Computed values

Task: estimate the PBE result for ZrCoP [#216] (remark: without LO-TO splitting).
Answer: top zone-centre optical mode 288 cm⁻¹

Q: What does PET-OMat-S (machine-learned potential) give for Hg2Zn2S3Se [P3m1] (+1.2% biaxial strain in the (11-20) plane)?
A: The E_strain is 2.036 meV/atom and the average in-plane stress (tensile positive) is 1.105 GPa.

Task: estimate the PBEsol result for Ba2ZrTiO6 [P4/mmm] (+2% uniaxial strain along [110]).
Answer: unit-cell edge length a 5.801 Å, lattice constant c 4.084 Å, density 6.160 g/cm^3, avg. NN distance rNN 2.181 Å, d_min(Ti–first shell) 1.962 Å and first-shell Ti bond distance (max.) 2.042 Å

Q: What does PBE give for ordered MoTiSi₁.₅Ge₀.₅ [#6]?
A: The volume is 15.4 Å3/atom.

Task: estimate the PBEsol+SOC result for a sheet of Sn₃S₂Se₄ (both in-plane lattice constants changed by -0.8%) (remark: doubtful).
Answer: valence band maximum below the vacuum level 5.81 eV

Q: What does PBE give for ZnPtO₃ [#63] (at 6 GPa) (remark: doubtful)?
A: The hole eff. mass (directional harmonic avg.) is 1.438 m0.

Q: What does PET-OMAD-S (machine-learned potential) give for SnGe5N8 [Pm]?
A: The bulk modulus K is 135 GPa.

Q: What does HSE06@PBE give for baddeleyite-type HfO₂?
A: The computed Eg (direct) is 5.838 eV.
In the lab, HfO2 (P21/c) shows a smallest direct gap of 5.61 eV (monoclinic, powder, 300 K, diffuse reflectance).